Calculated properties

thallium mercury chloride TlHgCl₃ (Pnma, no. 62) by HSE06 => calculated min. direct gap 3.45 eV, calculated band gap with SOC 3.42 eV, calculated minimum direct band gap with spin-orbit coupling 3.42 eV [observed: band gap 2.74 eV (single crystal, 292 K, optical absorption edge)]
yttrium indium oxide Y₃InO (I4/mmm, no. 139) by r²SCAN => Js 0.070 T, electron spin polarisation at εF 42 %
intermetallic Ca₅Zn₆ (Cmmm, no. 65) by r²SCAN => ħω_p (intraband, unscreened) 4.50 eV, lowest of the three principal unscreened plasma energies 3.13 eV, lowest plasmon energy 10.93 eV, plasmonic figure of merit −ε′/ε″ at 633 nm 1.6, absorptance averaged over the solar spectrum in the opaque limit 25 %, daylight transmittance of a 10 nm film 44 %
tantalum vanadium molybdenum boride TaVMo₂B₄ (Amm2, no. 38) by r²SCAN => plasma energy 5.27 eV, Fermi velocity vF (rms) 4.90 ×10⁵ m/s, product of electrical resistivity ρ and carrier mean free path λ 9.41 ×10⁻¹⁶ Ω m², ħω_p,min 4.84 eV, maximum plasma frequency 5.52 eV, ρλ product along the best axis 8.68 ×10⁻¹⁶ Ω m²
C10H10ClCrNO3 (P-1) by r2SCAN+rVV10 => average partial charge on nitrogen by Bader partitioning -1.37 e, average partial charge on hydrogen by Bader partitioning 0.14 e, average partial charge on chromium by Bader partitioning 2.09 e, average partial charge on carbon by Bader partitioning 0.09 e, average partial charge on oxygen by Bader partitioning -0.81 e, average partial charge on chlorine by Bader partitioning -0.55 e
intermetallic Mg₅PdSn (P4/mmm, no. 123) by r²SCAN => imaginary dielectric function ε2 (interband only) at 3 eV 12, imaginary dielectric function ε2 (interband only) at 5 eV 3.6
double perovskite IrO₆Sr₂Y (Fm-3m, no. 225) by r²SCAN => logarithmic derivative of the magnetic moment with respect to volume 0.06, incompressibility K 156 GPa
intermetallic TiTa₂Pd (P4mm, no. 99) by r²SCAN => imaginary dielectric function ε2 (interband only) at 3 eV 12, imaginary dielectric function ε2 (interband only) at 5 eV 11
rubidium magnesium vanadium iodide RbMgVI₆ (C2, no. 5) by r2SCAN+U+rVV10 => electron DOS mass mde 4.1 m_0, conduction-band effective DOS at 300 K 2.1e+20 cm^-3, ΔE to next CB (same spin) 0.98 eV, separation between the spin-up and spin-down conduction band minima 1.34 eV, hole effective mass 2.4 m_0, hole density-of-states effective mass 2.2 m_0
potassium sodium strontium bromide KNaSrBr₄ (Imma, no. 74) by r2SCAN+rVV10 => electron DOS mass mde 0.41 m_0, conduction-band effective DOS at 300 K 6.6e+18 cm^-3, splitting between the lowest and second-lowest conduction bands 1.35 eV, hole effective mass 4.6 m_0, hole density-of-states effective mass 4.3 m_0, hole effective density of states (Nv) at 300 K 2.2e+20 cm^-3
Ir₂Mg₂RuY₃Zn (Amm2, no. 38) by r²SCAN => mean atomic volume 19.8 A^3/atom
intermetallic ZrCuAl (Imm2, no. 44) by r²SCAN => calculated Eg 0.00 eV